DFT results

| Crystal | Symmetry | Case | Theory | Remark | Result | expt. |
|---|---|---|---|---|---|---|
| zinc-blende InSb | - | - | rVV10 | without LO-TO splitting | highest phonon wavenumber at q = 0 (without LO–TO splitting) 164 cm⁻¹ | highest zone-centre phonon = 179.6 cm⁻¹ (zincblende, 300 K, polarized micro-Raman) |
| cubic Laves phase Al2Y | - | - | vdW-DF2 | - | bulk modulus K 76 GPa | bulk modulus = 80 GPa |
| hcp Y | No. 194 | - | revPBE+D3 | - | elastic constant C33 85.5 GPa; elastic constant C44 26.6 GPa; elastic constant C66 27.0 GPa | C33 = 76.9 GPa (hcp, single crystal, 300 K), C44 = 24.3 GPa (hexagonal, single crystal, 298 K), C66 = 24.7 GPa (hcp, 300 K) |
| tetragonal SeTl | - | - | PBEsol | - | lattice parameter a 7.947 angstrom; lattice constant c 6.968 angstrom | a = 8.02, c = 7 Å |
| brown phase BaCuNd2O5 | - | geometry optimized at the r²SCAN+U level | HSE06 | on the structure from r²SCAN+U, of the electrons alone, at long wavelengths | refractive index 2.11; double refraction 0.0262 | - |
| O4Os | No. 15 | - | HSE06 | - | calculated smallest direct band-gap energy E_g,dir 5.19 eV | - |
| 3C-SiC | F-43m | - | HSE06+D3 | without LO-TO splitting | highest phonon wavenumber at q = 0 (without LO–TO splitting) 831 cm⁻¹ | highest zone-centre phonon = 797.5 cm⁻¹ (3C (zinc blende), 292 K, FTIR reflectance) |
| B11Li6O22Rb5 | No. 5 | - | HSE06+D3 | - | lattice parameter a 11.522 angstrom; b lattice parameter 7.049 angstrom; lattice constant c 13.581 angstrom; unit-cell angle β 106.68 deg | - |
| tetragonal Br5CsPb2 | - | based on the r²SCAN-rVV10 crystal structure | LC-ωPBE | - | calculated bandgap 8.5 eV | optical gap = 3.26 eV (tetragonal, powder, UV-visible absorption spectroscopy) |
| rock-salt CeS | - | - | revPBE | - | rigidity modulus μ of the isotropic aggregate 49.7 GPa; tensile modulus (isotropic) 121 GPa; effective isotropic Poisson ratio 0.214; elastic constant C11 202 GPa; elastic constant C12 4.1 GPa; elastic constant C13 4.1 GPa | - |
| Cl4Cs2Cu | No. 62 | - | optB86b-vdW | - | cell volume per atom 32 Å³/atom | volume = 32.86 Å³/atom (diffraction) |
| A15 AlNb3 | - | - | LAK | - | Nb spin moment 0.21 μ_B | - |
| SSiZr | No. 129 | - | PBEsol | - | elastic constant C33 230 GPa; elastic constant C44 89.7 GPa; elastic constant C66 139 GPa | - |
| CdCu3O12Ti4 | No. 204 | - | r2SCAN+rVV10, with HSE06's ε∞ | - | static relative permittivity 153 | - |
| defect chalcopyrite CdGa2S4 | I-4 | - | r2SCAN+D3 | - | cell volume per atom 22 Å³/atom | volume = 22.37 Å³/atom (diffraction) |
| IrSi3 | P63mc | - | PBE0 | - | lattice parameter a 4.716 angstrom; lattice constant c 6.314 angstrom | a = 4.35, c = 6.63 Å (hexagonal) |